{"formula": "tetragonal RuAu7", "sg": "I4/mmm, #139", "xc": "BEEF-vdW", "remark": "doubtful: it includes the strain energy of another functional's geometry", "heat of formation [eV atom⁻¹]": 0.3}
{"formula": "cubic Co", "sg": "Fm-3m, #225", "measured": "Co (cubic close-packed (fcc), nanocrystalline, Fm-3m): ordered moment 1.8 μB (film, 21.6 nm, for Co, 300 K, SQUID magnetometry)", "xc": "WC", "density of states within about 0.2 eV of the Fermi energy [states/eV per atom]": 1.138, "average vF [10⁵ m/s]": 3.761, "electron spin polarization in an energy window around EF [%]": -72.44, "maximum spin magnetic moment on a single atom [μB]": 1.635}
{"formula": "cubic Ag3AsO4", "sg": "P-43n, #218", "case": "-2% biaxial strain in the (001) plane", "measured": "unstrained Ag3AsO4 (P-43n): volume 14.31 Å³/atom (diffraction)", "xc": "GGA-PBEsol", "mean atomic volume [Å³ per atom]": 14}
{"formula": "tetragonal Mg2Sc2Hf", "sg": "I4/mmm, #139", "case": "on the lattice of Mg2Sc2Ti", "xc": "GGA-PBEsol", "density of states within about 0.2 eV of the Fermi energy [states/eV per atom]": 0.858}
{"formula": "Y3Ni4Zn2", "sg": "C2/m", "xc": "HSE", "computed electronic band gap [eV]": 0.0}
{"formula": "trigonal Bi2Se3", "sg": "P31c, #159", "case": "+2% biaxial strain in the (10-10) plane", "measured": "unstrained Bi2Se3 (R-3m): hole mass 0.12 m_e", "xc": "r²SCAN+rVV10", "remark": "doubtful", "hole eff. mass (directional harmonic avg.) [m0]": 0.656}
{"formula": "MnRu2Co", "sg": "I4/mmm", "xc": "GGA-PBEsol", "remark": "not the ground state", "frequency of the lowest Γ-point optical mode (negative values denote imaginary frequencies) [cm-1]": 163.2}
{"formula": "Pb2ZrO4", "sg": "I4/mmm", "case": "at 12 GPa", "xc": "HSE", "computed smallest valence-to-conduction band gap at the same k-point [eV]": 2.754}
{"formula": "NaFeH3", "sg": "P63/mmc", "case": "spins parallel", "xc": "r²SCAN", "magnetization M [μB per atom]": 0.4}
{"formula": "tetragonal K2CdH4", "sg": "I4/mmm, #139", "xc": "GGA-PBEsol", "density ρ [g/cm^3]": 2.891, "mean NN distance [angstrom]": 2.243, "lattice parameter along the a axis [angstrom]": 4.074, "lattice constant c [angstrom]": 13.47, "mean Cd-site bond distance (CN = 6) [angstrom]": 2.030}
{"formula": "L12 PtCo3", "xc": "LDA", "heat of formation [eV atom⁻¹]": 0.0}
{"formula": "VZrS2Se2", "sg": "P-3m1", "xc": "rev-vdW-DF2", "lattice parameter along the a axis [angstrom]": 3.528, "lattice constant c [angstrom]": 11.78, "density ρ [g/cm^3]": 4.763, "mean NN distance [angstrom]": 2.534, "shortest bond length from Zr to its first coordination sphere [angstrom]": 2.544, "first-shell Zr bond distance (max.) [angstrom]": 2.544}
{"formula": "orthorhombic FeCo4Pt6Ni", "sg": "Pmm2, #25", "xc": "vdW-DF2", "magnetization M [μB per atom]": 1.0}
{"formula": "Ti3AsO2", "sg": "P-3m1", "xc": "HSE", "density of states within about 0.2 eV of the Fermi energy [states/eV per atom]": 0.586}
{"formula": "Zr3Ti3Sn2Ge", "sg": "P-62m", "xc": "GGA-PBEsol", "single-crystal elastic constant C33 [GPa]": 160.3, "single-crystal elastic constant C44 [GPa]": 88.71, "Poisson's ratio (Voigt–Reuss–Hill average)": 0.272, "longitudinal wave velocity of the polycrystalline aggregate [km/s]": 5.592, "aggregate shear-wave velocity VS [km/s]": 3.130, "Debye temperature ΘD from the average sound velocity [K]": 386.0}
{"formula": "monoclinic CsIBr", "sg": "C2/m, #12", "case": "C2/m order with 100% unlike pairs", "xc": "HSE", "density ρ [g/cm^3]": 3.546, "mean NN distance [angstrom]": 3.227, "lattice parameter along the a axis [angstrom]": 20.28, "unit-cell edge length b [angstrom]": 7.025, "lattice constant c [angstrom]": 10.19, "β (conventional cell) [degrees]": 118.8}